Calculated properties

| crystal | symmetry | system | method | result | experiment |
|---|---|---|---|---|---|
| YAu2Si2 | I4/mmm | - | DFT-LDA | formation energy from the elements -0.66 eV/atom | - |
| IrSb2 | P21/c | - | hybrid DFT (HSE06) | calculated energy gap 0.76 eV | band gap = 0.98 eV (polycrystal, from high-temperature transport measurements) |
| chalcopyrite MgSiN2 | I-42d | - | QSGW with the vertex | QP energy gap at the vertex-corrected QSGW level 6.03 eV; lowest direct QP bandgap (QSGW incl. vertex correction) 6.27 eV | MgSiN2 (Pna21): smallest direct gap = 6.35 eV (film, optical transmittance); MgSiN2 (wurtzite-type superstructure, orthorhombic, Pna21): band gap = 5.6 eV (powder, X-ray absorption and emission spectroscopy) |
| MnMo2S4 | C2/m | - | r²SCAN+rVV10 | formation energy from the elements -0.94 eV/atom | - |
| Gd2ZrO5 | Cmcm | (100)-oriented surface | DFT (r2SCAN) | surface formation energy 0.87 J/m^2 | - |
| half-Heusler ZrRuSb | - | - | DFT (PBEsol) | formation energy from the elements -0.57 eV/atom | - |
| Cs2Zn3SnP4 | Ibam | - | r²SCAN+rVV10, averaged at 300 K | average hole effective mass 0.64 m_e | - |
| monoclinic TaS3 | P21/m | - | r²SCAN+rVV10 | elastic shear modulus 32 GPa; modulus of elasticity in tension 79 GPa | TaS3 (orthorhombic, C2221): Young's modulus = 350 GPa (298 K, along chain axis, vibrating reed) |
| SnW17Se36 | P-6m2 | - | r²SCAN+rVV10 | cell volume per atom 21.0 Å³ per atom | - |
| Ca5Ga2As6 | Pbam | - | hybrid DFT (HSE06) | calculated minimum vertical gap between the valence and conduction bands 0.71 eV | - |
| Th3Ni3As4 | I-43d | - | DFT (r2SCAN) | mass per unit volume 10.03 g/cc; E_hull (compound itself excluded from the hull) -50 meV atom⁻¹; cohesion energy 5.50 eV/atom | - |
| Co2ZnSi | Fm-3m | - | DFT (r2SCAN) | cell volume per atom 10.8 Å³ per atom | - |
| Y5TeSe4 | C2/m | - | DFT (r2SCAN) | cell volume per atom 24.9 Å³ per atom | - |
| alpha-Sr2VO4 | I4/mmm | - | DFT (r2SCAN) | B0 148 GPa | bulk modulus = 135 GPa (powder, Vinet fit) |
| In3GaP4 | I-42m | - | an optimally tuned hybrid with spin-orbit coupling | calculated energy gap 1.58 eV | In0.75Ga0.25P (P63mc): band gap = 1.6 eV (nanostructure, 10 K, photoluminescence assigned to band-to-band emission) |
| GeMoO2 | R-3m | - | DFT (r2SCAN) | total magnetic moment per atom 0.00 μB per atom | - |
| c-BP | - | - | HSE06's gap, shifted by Allen-Heine-Cardona theory (r²SCAN) and a learned potential's expansion (of a structure that only it relaxed) | renormalised energy gap at room temperature based on r2SCAN phonons 1.85 eV | - |
| Pt5Ge2 | C2/c | (100) surface | DFT (PBEsol) | surface formation energy 1.23 J/m^2 | - |
| Pt2InSe3 | P-3m1 | - | hybrid DFT (HSE06) | calculated energy gap 0.00 eV | - |
| Hg8Cd7TcTe8S8 | P1 | - | DFT (r2SCAN) | formation energy from the elements -0.34 eV/atom | - |
| Ca5InAl5 | P-6m2 | - | DFT (r2SCAN) | formation energy from the elements -0.37 eV/atom | - |
| Th2ScGa2 | P4/mbm | - | DFT (r2SCAN) | total magnetic moment per atom 0.00 μB per atom | - |
| LiYb2Cl5 | C2/c | - | r²SCAN+rVV10 | hole polaron level above the VBM 0.79 eV; STH binding energy 0.38 eV; self-trapped hole (STH) migration energy 0.035 eV | - |
| Sr2ScIrO6 | C2/m | V_O^0 defect | DFT (r2SCAN) | change in total supercell magnetisation on introducing a vacancy 0.00 μ_B | - |
| ThCoC2 | Amm2 | - | DFT (r2SCAN) | cell volume per atom 13.1 Å³ per atom | - |
| sapphire (Al2O3) | - | - | G0W0 with the Bethe-Salpeter equation (from r²SCAN) | calculated Eg^opt (G0W0+BSE) 9.16 eV; lowest direct exciton energy (G0W0+BSE) 9.16 eV; calculated electron–hole binding energy counted in the optical gap E_opt 0.48 eV | band gap = 8.8 eV (α, direct) |
| Sc4AlN3 | P63/mmc | - | DFT (r2SCAN) | elastic shear modulus 112 GPa; modulus of elasticity in tension 267 GPa | - |
| YPtIn5 | P4/mmm | neutral Y vacancy | DFT (r2SCAN) | change in total supercell magnetisation on introducing a vacancy 0.00 μ_B | - |
| CaAu2O4 | I41/a | - | DFT (r2SCAN) | mass per unit volume 9.09 g/cc; E_hull (compound itself excluded from the hull) -215 meV atom⁻¹; cohesion energy 4.14 eV/atom | - |
| Mo9O26 | P2/c | - | r²SCANh | calculated energy gap 0.15 eV | - |
| NaAg2 | Fd-3m | - | DFT (r2SCAN) | total magnetic moment per atom 0.00 μB per atom | - |
| Ga3Al(NO2)4(NO3)16 | I-4 | ISPIN = 1 | HSE06+D3 | calculated energy gap 3.83 eV | - |